First-principles data

PET-OMAD-S (machine-learned potential) run on KNO3 phase IV, ε_biax = +1% in the (001) plane finished: atomic volume = 15.9 Å^3/atom [observed: unstrained KNO3 (Pnma): volume 15.96 Å³/atom (298 K, diffraction)]
GGA-PBE run on LaCo3As3 in P63/mmc finished: magnetic moment per atom = 0.00 μ_B/atom
GGA-PBE run on NbSiC2 in P3m1, ε_biax = -1.2% in the (11-20) plane finished: atomic volume = 12.2 Å^3/atom
GGA-PBEsol run on Rb2Co3S4 in Fmmm finished: magnetic moment per atom = 0.33 μ_B/atom